DFT results

With AM05, we obtain for W2MoN3 (space group No. 156) ((0001) biaxial strain, ε = +2%) an atomic volume of 11.8 Å³ per atom.
With PET-OMat-S (machine-learned potential), we obtain for Cs4Au6S5 (space group No. 157) (+0.5% [0001] uniaxial strain) an atomic volume of 36.2 Å³ per atom. Measurements on unstrained Cs4Au6S5 (P31m) find a volume of 32.04 Å³/atom (diffraction).
With GGA-PBEsol, we obtain for wurtzite AlP (space group P63mc) (at 4 GPa) a cell length a of 3.807 Å, a c-axis length of 6.252 Å, a density of 2.452 g/cc, an average distance from each atom to its closest neighbor of 2.334 Å, a shortest Al–neighbor distance in the first coordination shell of 2.334 Å and a distance from aluminum to the furthest atom in its first coordination sphere of 2.343 Å. In experiments on AlP (cubic, F-43m) at ambient pressure, the density is 2.4 g/cm³ (300 K).
With PET-OMAD-S (machine-learned potential), we obtain for Pd4Se3S5 (space group No. 146) ((0001) biaxial strain, ε = +1.6%) an E_strain of 3.173 meV per atom and a mean in-plane stress σ∥ (positive = tensile) of 1.740 GPa.
With GGA-PBEsol, we obtain for Sr2NCl (space group No. 166) a computed smallest valence-to-conduction band gap at the same k-point of 1.774 eV.
Calculations on 3R-CuAlO2 with r²SCAN (remark: doubtful) yield a mh* (harmonic average over directions) of 2.467 m0. In the lab, it shows a hole mass of 0.6 m_e (delafossite 3R, single crystal, in the basal plane, 300 K, ARPES).
With GGA-PBE, we obtain for Cs2MnFeS4 (space group Imm2) (remark: not the ground state) a largest atomic spin magnetic moment of 2.266 μB.
With GGA-PBEsol, we obtain for Al4PSb3 (space group No. 25) ((001) biaxial strain, ε = +2%) an E_strain of 5.590 meV per atom and a mean in-plane stress σ∥ (positive = tensile) of 1.654 GPa.
With GGA-PBEsol, we obtain for SnGe (space group P63/mmc) a density of states N(E) averaged over approximately EF ± 0.2 eV of 0.488 states/eV per atom, a mean carrier speed at the Fermi energy of 10.09 10⁵ m/s and a total-energy difference E − E_I-4m2 of 42.33 meV per atom.
Calculations on YGaN2 (space group No. 123) with GGA-PBEsol yield an atomic volume of 12.4 Å³ per atom.
Calculations on Mn6IrNiN2 (space group No. 123) with LDA yield a cell length a of 3.657 Å, a c-axis length of 7.304 Å, a density of 10.35 g/cc, an average distance from each atom to its closest neighbor of 1.972 Å, a shortest Ni–neighbor distance in the first coordination shell of 2.586 Å and a distance from nickel to the furthest atom in its first coordination sphere of 2.590 Å.
Calculations on InGaAl2S6 (space group No. 146) with MACE-MPA-0 (machine-learned potential) yield an atomic volume of 19.1 Å³ per atom.
Calculations on Ca2GeO4 (space group No. 14) with MACE-MPA-0 (machine-learned potential) yield an E_f of -2.71 eV per atom.
Calculations on rhombohedral Sb (under 3 GPa pressure) with MS2 (remark: doubtful) yield a density of states N(E) averaged over approximately EF ± 0.2 eV of 0.181 states/eV per atom.
Calculations on Sc2Ge2Se5 (space group No. 164) with rev-vdW-DF2 yield a mh* (harmonic average over directions) of 0.706 m0.
Calculations on CrCdTe2 (space group No. 160) with PET-OMat-S (machine-learned potential) (remark: without LO-TO splitting) yield a highest-frequency Γ mode without LO–TO splitting of 193 cm^-1.